Formula  Space group  Case  Functional  Result  lab value
ScFeLiS3  C2/m  -  r²SCAN+rVV10  maximum on-site magnetic moment 3.48 μB; μ0M 0.00 T; energy of the lowest non-ferromagnetic order relative to the ferromagnetic state -69 meV per magnetic atom  -
lithium hydrosulfide  P4122  -  r²SCAN  formation enthalpy -0.9 eV per atom  LiHS (phase not stated): formation enthalpy = -254.4 kJ/mol
Cr2CF2  R3m  -  r²SCAN+rVV10  volume per atom 11 Å^3/atom  -
ZnV2O6  I4122  no spin  r²SCAN+U  volume per atom 35 Å^3/atom  ZnV2O6 (C2): volume = 11.07 Å³/atom (diffraction)
LaNa5Se4  I222  -  r²SCAN+rVV10  formation enthalpy -1.4 eV per atom  -
NaCaLuF6  P3  -  PBE0  net magnetic moment μ 0.0 μ_B/atom  -
PdLa2Te3  R3m  non-spin-polarized  GGA-PBE  volume per atom 36 Å^3/atom  -
NpGeSi  Cc  -  r²SCAN  net magnetic moment μ 0.0 μ_B/atom  -
In4NaBr5  Immm  gap: HSE06, wavelength: 589, thickness: 500  r²SCAN+rVV10 with independent particles and HSE06's gap, at long wavelengths  zero-frequency IPA refractive index n(0) 2.58; independent-particle birefringence Δn in the long-wavelength limit 0.240  -
PtNa2As2  Cmcm  -  r²SCAN  ρ_calc 5.79 g/cc; crystal binding energy relative to isolated atoms 3.24 eV per atom; DOS at the Fermi level 0.238 per eV per atom  -
tin dioxide  Pnma  -  r²SCAN  ε_elec from r2SCAN 3.85  SnO2 (P42/mnm): electronic permittivity = 4.1 (approximate value)
Be2Au2Sr  I4/mmm  -  r²SCAN  volume per atom 19 Å^3/atom  -